Simulation summary

Task: estimate the r²SCAN result for Li4La3Ge4 (space group Immm).
Answer: rigidity modulus 42 GPa and tensile modulus 101 GPa

Q: What does r²SCAN give for LiMn₂CuAs₂ (space group P4/nmm)?
A: The largest atom-resolved magnetic moment is 3.63 μB, the magnetisation μ0M is 0.00 T, the absolute value of the spin polarization at EF is 0.0 % and the energetic preference for ferromagnetism over the lowest-lying alternative ordering is -283 meV per magnetic atom.

Q: What does r²SCAN give for BiSb(BO3)2 (space group Pc)?
A: The net spin moment is 0.0 μB/atom.

Q: What does DD-r2SCANH give for α-eucryptite (LiAlSiO₄)?
A: The difference between the lowest direct and fundamental band gaps (E_dir − Eg) in DD-r2SCANH is 0.11 eV.

Q: What does r²SCAN give for BaPd₂P₂ (space group I4/mmm)?
A: The net spin moment is 0.0 μB/atom.

Q: What does r²SCAN give for LiBO₂ (space group P2₁/c)?
A: The net spin moment is 0.0 μB/atom.

Q: What does HSE give for GaS (space group R3̄m)?
A: The calculated direct gap Eg^dir is 2.56 eV.
Measurements on GaS (3-layer polytype, R-3m) find a band gap of 2.55 eV (film, room-temperature photoluminescence).

Task: estimate the r²SCAN result for Li₃CrH₂O₂ (space group I4/mmm).
Answer: largest atom-resolved magnetic moment 2.12 μB, magnetisation μ0M 0.00 T and energetic preference for ferromagnetism over the lowest-lying alternative ordering -163 meV per magnetic atom